Simulation summary

Crystal; Symmetry; Case; Theory; Mean atomic volume [Å³ per atom]; expt.
tetragonal TiPd2; I4/mmm, tetragonal; -2% uniaxial strain parallel to [001]; TPSS; 15; -
Y3PS2; Immm; -; r2SCAN meta-GGA; 22; -
monoclinic Cu5In; C2/m, monoclinic; biaxial ε∥ = +1.5%, (001) plane; PET-OMat-S (machine-learned potential); 14; -
orthorhombic CrMo2Ir6Zn3; Cmmm, orthorhombic; -; SevenNet-l3i5 (machine-learned potential); 14; -
rhombohedral MnNiF6; R-3, rhombohedral; -; r2SCAN meta-GGA; 11; -
rhombohedral NaSrSeCl; R3m, rhombohedral; -; PET-OMat-S (machine-learned potential); 29; -
tetragonal Ta8AlGaGe2; P422, tetragonal; -; GGA-PBEsol; 17; -
rhombohedral AgTlSe2; R-3m, rhombohedral; -; DFT-LDA; 22; AgTlSe2 (P-31m): volume = 28.01 Å³/atom (diffraction)